Simulation summary

- Ti4NiPt in P4/mmm, #123: DFT-PBEsol C33 209.8 GPa, C44 86.73 GPa, VRH Poisson's ratio 0.315, polycrystalline longitudinal sound velocity 5.566 km/s, speed of sound (shear waves, polycrystal) 2.894 km/s, Debye temperature derived from elastic moduli 392.2 K
- BaCu2GeSe4 in P3_121, #152, Pb on the Cu site (Pb(Cu)), substitution level 1/6: DFT (LDA) calculated largest eigenvalue gap in the neighborhood of the Fermi level 0.337 eV, calculated ε(lowest unoccupied) − ε(highest occupied) 0.000 eV [experiment: undoped BaCu2GeSe4 (P3121): band gap = 1.88 eV (powder)]
- Na2NiSnO4 in P2/m, #10: DFT-PBEsol max. atomic spin moment ms 1.528 μB
- MoNi14Ga in P4/mmm, neutral Ni vacancy (site 1 of 5), 32-atom cell: DFT-PBEsol N(E) within ~0.4 eV of EF 1.286 states/eV per atom, electron spin polarization in an energy window around EF -35.98 %, net spin magnetisation per cell 9.021 μB, max. atomic spin moment ms 0.771 μB
- MgAg2Zn6 in C2/m, #12: DFT-PBEsol cell volume per atom 15.0 Å3/atom
- (11-20)-oriented ordered Si0.5Sn0.5 surface in P6_3mc, #186, slab thickness 4.2 Å, H-passivated: r2SCAN+rVV10 calculated electronic band gap 2.95 eV
- CaPb2Te3 in P-3m1, #164, neutral interstitial He (He(i)), 24-atom cell, chemical potentials of the pure elements: DFT-r2SCAN defect formation enthalpy ΔHf 0.75 eV
- In3GaP3Sb in Amm2: DFT-r2SCAN cell volume per atom 26.5 Å3/atom
- Ni2P2O7 in C2/m, neutral O vacancy (site 2 of 3), 33-atom cell: DD-r2SCANH (remark: not the ground state) calculated largest eigenvalue gap in the neighborhood of the Fermi level 4.575 eV, calculated ε(lowest unoccupied) − ε(highest occupied) 4.575 eV, net spin magnetisation per cell 12 μB, max. atomic spin moment ms 1.810 μB
- CsIF6 in R-3, S substituting for F, 1 in 18: DFT-PBEsol a-axis length 8.218 angstrom, lattice parameter c 8.573 angstrom, mean shortest interatomic distance from the doping site 2.266 angstrom, per-atom volume change ΔV/V0 5.483 %
- SrZrTeO6 in P312, #149, neutral O vacancy defect (Vac(O)), cell size N_atoms = 27: DD-r2SCANH calculated largest eigenvalue gap in the neighborhood of the Fermi level 4.689 eV, calculated ε(lowest unoccupied) − ε(highest occupied) 4.689 eV
- (010)-oriented Sr3Cu2O5 surface in Immm, #71, film thickness 7.8 Å: GAM ionization potential 3.75 eV
- C40 chromium disilicide in P6_222, #180, Nb on the Si site (Nb(Si)), substitution level 1/18: DFT-r2SCAN a-axis length 4.409 angstrom, lattice parameter c 6.390 angstrom, doped-site bond distance d_avg, averaged over the 10 nearest neighbours 2.587 angstrom, per-atom volume change ΔV/V0 3.168 %
- (010)-oriented Cs2NH5 surface in Cm, #8, film thickness 8.8 Å: DFT-PBEsol calculated electronic band gap 2.49 eV
- AsSe2 in C2, #5, two-dimensional crystal, 1-layer-thick film: r2SCAN+D3(BJ) electron effective mass 0.81 m0
- MnSb2 in Pa-3, (111) surface, 3.7 Å film: vdW-DF-cx net spin moment 1.01 μB per atom
- CaNiIn4 in Cmcm, #63: DFT-PBEsol N(E) within ~0.4 eV of EF 0.391 states/eV per atom
- (100)-oriented SrAu4ZnIn surface in I-4m2, #119, film thickness 3.5 Å: HISS calculated electronic band gap 0.00 eV
- (001)-oriented Ra2PdO3 surface in Immm, #71, film thickness 6.7 Å: DFT-PBEsol surface energy 0.42 J m-2
- La3Pd8Cu in Cm, #8, neutral La vacancy defect (Vac(La)) (next to 4 La and 12 Pd), cell size N_atoms = 36: DFT-r2SCAN average displacement of first-nearest-neighbor atoms away from the defect site -0.062 angstrom, maximum host-atom displacement Δr_max 0.731 angstrom
- TiPdNiAl in F-43m, (110) surface, 6.4 Å film: DFT-HSE06 calculated electronic band gap 0.00 eV
- HfPo in P63/mmc: DFT-r2SCAN cell volume per atom 25.4 Å3/atom [experiment: volume = 23.95 Å³/atom (diffraction)]
- MnNi2Al3 in P4/mmm, #123, Hg on the Al site (Hg(Al)) (13-fold site), substitution level 1/12: rev-vdW-DF2 N(E) within ~0.4 eV of EF 0.501 states/eV per atom, electron spin polarization in an energy window around EF -8.83 %, net spin magnetisation per cell 9.722 μB, max. atomic spin moment ms 2.507 μB
- Sn3GeSi2 in Cm, #8, neutral Sn on the Ge site (Sn(Ge)) (next to 1 Si and 3 Sn), 36-atom cell, chemical potentials of the pure elements: DFT-HSE06 (remark: doubtful: it includes the strain energy of another functional's geometry) defect formation enthalpy ΔHf 0.19 eV
- PdAu6In2 in C2/m, #12: DFT-HSE06 N(E) within ~0.2 eV of EF 0.241 states/eV per atom
- (001)-oriented BaAs2P surface in C2/m, #12, film thickness 4.5 Å: HSEsol CBM depth below vacuum 1.87 eV
- AgCN4H4 in P-1, #2, neutral interstitial H (H(i)), cell size N_atoms = 40: r2SCAN+D3(BJ) maximum host-atom displacement Δr_max 0.502 angstrom
- CrZn4 in I4/m, #87: DFT-PBEsol calculated electronic band gap 0.00 eV
- cadmium oxide (CdO) in P6_3/mmc, #194, (11-20) face, film thickness 9.6 Å: DFT (LDA) (remark: doubtful: it includes the strain energy of another functional's geometry) surface energy 1.21 J m-2 [experiment: CdO (Fm-3m): mean surface energy = 0.5 J/m² (rough surface enthalpy from heat of dissolution of powder, heat of solution calorimetry)]
- (100)-oriented ordered In0.5Al0.5Sb surface in P-4m2, #115, film thickness 11.2 Å: DFT-HSE06 calculated smallest valence-to-conduction band gap at the same k-point 1.448 eV
- Co7Ga in Fm-3m, #225: DFT (LDA) N(E) within ~0.4 eV of EF 1.555 states/eV per atom, electron spin polarization in an energy window around EF -49.69 %, max. atomic spin moment ms 1.433 μB
- paramontroseite VO2 in Pnma, Ru substituting for V, 25% Ru: DFT-PBEsol N(E) within ~0.4 eV of EF 0.572 states/eV per atom, electron spin polarization in an energy window around EF 43.69 %, net spin magnetisation per cell 1.626 μB, max. atomic spin moment ms 0.735 μB